DFT results

According to r2SCAN meta-GGA, Cu2 O11 V4 (C2/m) has a net magnetic moment μ of 0.00 μB per atom.
According to LAK, Al1 Fe2 O9 Sc3 (Cmmm) has a net magnetic moment μ of 0.51 μB per atom.
According to r2SCAN meta-GGA, Cs1 Fe1 O6 Te2 (P6_3mc) has a net magnetic moment μ of 0.50 μB per atom.
At the LAK level, Fe1 Ru1 V2 (P4/mmm) (-0.8% biaxial strain in the (100) plane) (remark: doubtful) shows a net magnetic moment μ of 0.24 μB per atom.
According to r2SCAN meta-GGA, Cu1 Fe1 Mn2 O6 (R3) has a net magnetic moment μ of 0.10 μB per atom.
According to RPBE, Co1 Fe4 (Fmmm) (+6.75% shear strain between [100] and [010]) has a net magnetic moment μ of 2.25 μB per atom.
According to r2SCAN meta-GGA, Co2 Fe2 O9 Ru2 (P-3c1) has a net magnetic moment μ of 0.00 μB per atom.
According to GGA-PBE, spinel CdCr2S4 (Fd-3m) (+1.5% biaxial strain in the (001) plane) has a net magnetic moment μ of 0.86 μB per atom. Measurements on unstrained CdCr2S4 (Fd-3m) find a saturation moment per atom of 0.8286 μB (single crystal, 4.5 K, SQUID magnetometry at 1 T).
At the r2SCAN+rVV10 level, ReLi2Cl6 (R-3) (remark: not the ground state) shows a net magnetic moment μ of 0.33 μB per atom.
According to r2SCAN meta-GGA, β-CrPO4 (Cmcm) (+3% biaxial strain in the (001) plane, other dimensions held) (remark: not the ground state) has a net magnetic moment μ of 0.50 μB per atom.
At the vdW-DF-cx level, Co1 Cu1 Sc2 V2 (P4/mmm) shows a net magnetic moment μ of 0.11 μB per atom.
According to GGA-PBEsol, Re1 S3 Se1 Sn1 (P3m1) has a net magnetic moment μ of 0.14 μB per atom.